First-principles data

crystal; space group; system; expt.; functional; remark; volume per atom [Å³ per atom]
TiPd2In; P4/mmm; -; -; DFT-r2SCAN; -; 16.7
Na6CdSn2; C2/m; -2% biaxial strain in the (100) plane; -; AM05; -; 28.1
Rb5RhSeO2; P4/mmm; -; -; BEEF-vdW; -; 34.5
UCo2Ge2; I4/mmm; +0.8% biaxial strain in the (001) plane; unstrained UCo2Ge2 (I4/mmm): volume 15.81 Å³/atom (diffraction); DFT (LDA); doubtful: the cell isn't fully relaxed; 15.0
MgTiCl6; P-3; -; -; DFT-r2SCAN; -; 24.4
PuB12; Fm-3m; -; -; SCAN+rVV10; -; 7.9
CrMn2Al5; I4/mmm; -; -; DFT-r2SCAN; doubtful; 14.3
MnFeNi4Ga2; P4/mmm; -; -; SevenNet-0 (machine-learned potential); -; 12.0
Ti5Mo; P-3m1; -; -; r2SCAN+SOC; -; 16.6
Mn2CoGe; P4/mmm; -; -; rVV10; -; 12.2
Mo2CrPdN; P4/mmm; -; -; DFT (LDA); -; 12.3
Ti4FeCo3; I4/mmm; I4/mmm order with 42% unlike pairs; -; PET-OMat-S (machine-learned potential); -; 13.1